Experiment gives unstrained ZnO (P63mc) a volume of 11.90 Å³/atom (298 K, diffraction). B3 ZnO (uniaxially strained by -1.5% along [111]) was studied in GGA-PBEsol, where its average volume per atom equals 11.7 Å^3/atom.

Experimentally, unstrained MgMoN2 (P63/mmc) has a volume of 9.68 Å³/atom (298 K, diffraction). Within GGA-PBEsol, layered hexagonal MgMoN2 (ε_biax = -1% in the (0001) plane) is found to have an average volume per atom of 9.4 Å^3/atom.

When BN (F-43m) at ambient pressure is measured, the volume is 5.91 Å³/atom (diffraction). Within r2SCAN+D3(BJ), zinc-blende BN (under an applied pressure of 16 GPa) is found to have an average volume per atom of 5.6 Å^3/atom.

In the lab, unstrained LiF (Fm-3m) shows a volume of 8.17 Å³/atom (diffraction). Within WC, LiF (space group Fm-3m) (-1% biaxial strain in the (111) plane) is found to have an average volume per atom of 8.2 Å^3/atom.

Experimentally, KMgF3 (Pm-3m) has a volume of 12.67 Å³/atom (diffraction). perovskite KMgF3 was studied in GGA-PBE, where its average volume per atom equals 13.3 Å^3/atom.

Within PBE+D4, Sr2NH (space group #166) (uniaxially strained by +1.2% along [11-20]) is found to have an average volume per atom of 19.6 Å^3/atom.

cristobalite-like GeSe2 (space group #122) was studied in GGA-PBE, where its average volume per atom equals 29.6 Å^3/atom.

As measured, unstrained CdTe (F-43m) has a volume of 34.01 Å³/atom (diffraction). Within GGA-PBEsol, sphalerite-type CdTe (ε_biax = +1% in the (001) plane) is found to have an average volume per atom of 34.4 Å^3/atom.

TaMo2 (space group #139) was studied in GGA-PBE, where its average volume per atom equals 16.5 Å^3/atom.

As measured, GeS (Pnma) has a volume of 20.54 Å³/atom (diffraction). GeS (space group P-6m2) was studied in LDA, where its average volume per atom equals 19.1 Å^3/atom.

As measured, CuInO2 (R-3m) has a volume of 13.60 Å³/atom (diffraction). CuInO2 (space group #122) was studied in AM05, where its average volume per atom equals 14.0 Å^3/atom.

In the lab, unstrained SiC (P63mc) shows a volume of 10.34 Å³/atom (diffraction). Within PET-MAD-S 1.6 (machine-learned potential), 2H-SiC (ε_biax = -1.5% in the (0001) plane) is found to have an average volume per atom of 10.1 Å^3/atom.